First-principles data

formula  symmetry  system  experiment  method  remark  result
tetragonal AlTl$_4$AgSe$_8$  P$\bar{4}$2m  keeping the AgIn$_4$AlSe$_8$ lattice  -  r2SCAN  -  calculated bandgap 0.17 eV
orthorhombic Hg$_2$ZnCdSTe$_3$  Amm2  under biaxial strain of -0.8% in the (001) plane  -  r2SCAN  -  maximum distance from Te to its first-shell neighbors 2.846 Å; strain component in the direction normal to (001) 1.068 %
tetragonal Pd$_2$SrP$_2$  P4/mmm  -  Pd2SrP2 (I4/mmm): volume = 17.48 Å³/atom (diffraction)  PET-OMat-S (machine-learned potential)  -  mean atomic volume 18.1 Å³ per atom
RbAuS  Cmcm  on the lattice of CsAuS  -  r2SCAN0  -  calculated lowest direct bandgap 3.943 eV
wurtzite magnesium telluride  P6$_3$mc  -  -  PBEsol  -  compression modulus 36 GPa
trigonal In$_2$Au$_2$Sb  P$\bar{3}$m1  [11$\bar{2}$0] axis strained uniaxially by -4.5%  -  r2SCAN  -  mean atomic volume 24.0 Å³ per atom
monoclinic ZnPtNiLa$_2$  Cm  -  -  HSE06  -  density of electronic states g(E) within roughly 0.4 eV on either side of the Fermi level 0.525 states/eV per atom; highest phonon frequency at q = 0 for the cell used in the calculation 162.8 cm-1
orthorhombic W$_2$CSi  Imm2  -  -  r2SCAN+rVV10+SOC  -  enthalpy of formation 0.30 eV per atom
tetragonal InAgZr$_2$  P4/mmm  -  -  PBEsol  -  density of electronic states g(E) within roughly 0.2 eV on either side of the Fermi level 0.775 states/eV per atom; average v$_F$ 3.686 10⁵ m/s; Hill-averaged shear modulus G$_H$ 46.49 GPa; Young's modulus (Voigt–Reuss–Hill average) 122.4 GPa; single-crystal elastic constant C11 149.7 GPa; single-crystal elastic constant C12 80.98 GPa
orthorhombic ordered Si$_{0.5}$Ge$_{0.125}$Sn$_{0.375}$  Cmm2  -  -  GFN1-xTB (tight binding)  doubtful: this method may have relaxed the cell to another structure than the given one  compression modulus 68 GPa
tetragonal TiNaSe$_2$  I$\bar{4}$m2  -  -  LDA  -  total magnetic moment per atom 0.15 Bohr magnetons per atom
orthorhombic Mn$_2$Fr$_2$BrCl$_5$  Amm2  -  -  HSE06  not the ground state  average bond length from Br to its 2 closest atoms 2.719 Å